[r²SCAN+U] CoI2O9 (space group P-3c1): theoretical density = 5.90 g/cc, energy relative to competing phases = 241 meV per atom
[r²SCAN+rVV10] tetragonal As2Mn2Te5Zn6 (space group P42/nmc, tetragonal): magnetization M = 0.00 Bohr magnetons per atom
[r²SCAN+rVV10] orthorhombic FeNdTe3 (space group Pmc21, orthorhombic): E_form = -0.83 eV/atom
[r2SCAN] rhombohedral CaGeNi3O8 (space group R-3m, rhombohedral): maximum local magnetic moment = 0.81 Bohr magnetons, magnetization = 0.00 T, magnitude of the spin polarisation P at the Fermi energy = 64 %, energy of the lowest non-ferromagnetic order relative to the ferromagnetic state = -4 meV per magnetic atom
[r²SCAN+rVV10] tetragonal CaClO3ScSr (space group P4/nmm, tetragonal): volume per atom = 16.0 A^3/atom
[r2SCAN] monoclinic Ge2Mo3 (space group C2/m, monoclinic): E_form = 0.04 eV/atom
[r²SCAN, by a search for non-collinear orders] tetragonal Mn3Pd (space group P-4m2, tetragonal): total magnetic moment allowing for noncollinear order = 0.00 μB per formula unit
[r2SCAN] tetragonal B2Fe2ThY (space group P4mm, tetragonal): E_form = -0.26 eV/atom
[r2SCAN] tetragonal BeFe4SiV2(112) (space group P4/mmm, tetragonal), nonmagnetic calculation: γ_surf = 3.37 J m⁻²
[r²SCAN+rVV10] trigonal CuPdTe3 (space group P-3m1, trigonal): E_form = -0.23 eV/atom
[the learned potential PET-MAD, at its own relaxed structure and not DFT's] Y2MoO6 (space group P-421m): volume after relaxation with a machine learning potential = 13.14 A^3/atom, MLFF-predicted E_form after MLFF relaxation = -3.193 eV/atom, machine-learned force field energy above the hull of competing phases at MLFF-optimised geometries = 27 meV per atom; vs experiment: Y2MoO6 (C2/c): volume 12.70 Å³/atom (diffraction)
[r2SCAN] orthorhombic ordered Cs0.75Na0.25Ge0.5Si0.5(001) (space group Pnma, orthorhombic): γ_surf = 0.19 J m⁻²